{"formula": "intermetallic TiAgIn", "sg": "#216", "xc": "evGW@r2SCAN", "remark": "doubtful: the gap is so narrow that the bands may be crossed or inverted", "calculated band-gap energy [eV]": 0.09}
{"formula": "Mn", "sg": "#166", "observed": "Mn (β, P4132): band gap 0 eV (metallic, no gap)", "xc": "SCAN", "calculated band-gap energy [eV]": 0.00}
{"formula": "sodium indium sulfide NaInS2", "sg": "#160", "observed": "NaInS2 (R-3m): band gap 2.3 eV", "xc": "M06-SX", "calculated band-gap energy [eV]": 3.02}
{"formula": "intermetallic IrRhAl2", "sg": "#67", "xc": "r2SCAN+D3(BJ)", "calculated band-gap energy [eV]": 0.00}
{"formula": "Al2Ga4P3As3", "sg": "#115", "xc": "DFT-HSE06", "calculated band-gap energy [eV]": 1.94}
{"formula": "intermetallic Ti3Fe", "sg": "#71", "xc": "PBEsol+DMFT", "calculated band-gap energy [eV]": 0.00}
{"formula": "AlIn2BP4", "sg": "#38", "xc": "HISS", "calculated band-gap energy [eV]": 1.31}
{"formula": "Zr4Rh4As3P", "sg": "P-43m", "xc": "TASK", "calculated band-gap energy [eV]": 1.64}
{"formula": "PdPtS2", "sg": "I4122", "xc": "HSE03", "calculated band-gap energy [eV]": 0.97}
{"formula": "yttrium chromium nitride Y2CrN", "sg": "#166", "xc": "DFT-PBEsol", "calculated band-gap energy [eV]": 0.00}
{"formula": "ordered Mg0.5Zn0.5S", "sg": "#115", "case": "biaxial ε∥ = -1%, (001) plane", "xc": "DFT-HSE06", "calculated band-gap energy [eV]": 3.73}
{"formula": "C2F6O3", "sg": "#2", "xc": "DD-RSH-CAM", "calculated band-gap energy [eV]": 13.16}
{"formula": "rock-salt AgBr", "observed": "band gap 2.8 eV (probably optical gap)", "xc": "DSH", "calculated band-gap energy [eV]": 2.92}
{"formula": "cobalt hafnium niobium silicide Co4HfNbSi4", "sg": "#65", "case": "+2.4% strain along the [100] axis, no transverse cell relaxation", "xc": "DFT-r2SCAN", "calculated band-gap energy [eV]": 0.00}
{"formula": "Ti4ZrRh", "sg": "P4/mmm", "case": "on the lattice of Hf4ZrRh", "xc": "AM05", "calculated band-gap energy [eV]": 0.00}
{"formula": "FrRb2TaO4", "sg": "I-42m", "case": "-1% biaxial strain in the (001) plane", "xc": "DFT-HSE06", "calculated band-gap energy [eV]": 4.85}
{"formula": "YHAt2", "sg": "#194", "xc": "DSH", "calculated band-gap energy [eV]": 3.81}
{"formula": "GaSr2SbO6", "sg": "#87", "observed": "band gap 3.83 eV (B-site ordered tetragonal double perovskite, powder, 300 K, diffuse reflectance)", "xc": "DSH+SOC", "calculated band-gap energy [eV]": 4.65}
{"formula": "sodium silver bromide NaAg4Br5", "sg": "#139", "case": "+1.6% biaxial strain parallel to (001), zero out-of-plane strain", "xc": "DFT-HSE06", "calculated band-gap energy [eV]": 2.29}
{"formula": "CaPdAs", "sg": "P-6m2", "xc": "DFT-HSE06", "calculated band-gap energy [eV]": 0.00}
{"formula": "manganese aluminum germanide Mn2AlGe", "sg": "#107", "case": "uniaxial strain ε = +1% along [110]", "xc": "r2SCAN+rVV10", "calculated band-gap energy [eV]": 0.00}
{"formula": "BaSn2", "sg": "P-3m1", "xc": "DFT-HSE06", "calculated band-gap energy [eV]": 0.00}
{"formula": "Ti6HfAl", "sg": "P-6m2", "xc": "TPSS", "calculated band-gap energy [eV]": 0.00}
{"formula": "potassium copper hydride KCuH2", "sg": "#12", "case": "uniaxial strain ε = +2% along [001]", "xc": "DFT-HSE06", "calculated band-gap energy [eV]": 2.25}
{"formula": "beryllium cadmium telluride BeCd3Te4", "sg": "#160", "xc": "DFT-HSE06", "calculated band-gap energy [eV]": 1.85}
{"formula": "ordered In0.2Ga0.8P0.2As0.8", "sg": "#160", "xc": "DD-r2SCANH", "calculated band-gap energy [eV]": 0.93}
{"formula": "Lu6N3S2O", "sg": "#12", "xc": "DFT-r2SCAN", "calculated band-gap energy [eV]": 0.00}
{"formula": "BN", "sg": "#42", "case": "[001], [100] shear strain component = +4.5%", "observed": "unstrained BN (phase not stated): band gap 6.4 eV (300 K, indirect)", "xc": "DFT-HSE06", "calculated band-gap energy [eV]": 4.67}
{"formula": "I2Br", "sg": "C2", "case": "+1% uniaxial strain along [010]", "xc": "MN15-L", "calculated band-gap energy [eV]": 1.71}
{"formula": "Sn6SiS8", "sg": "#216", "xc": "DFT-HSE06", "calculated band-gap energy [eV]": 2.45}
{"formula": "AlB2N3", "sg": "Cm", "xc": "PBEsol0", "calculated band-gap energy [eV]": 4.66}
{"formula": "SnLuSbO6", "sg": "#149", "xc": "vdW-DF2", "calculated band-gap energy [eV]": 2.07}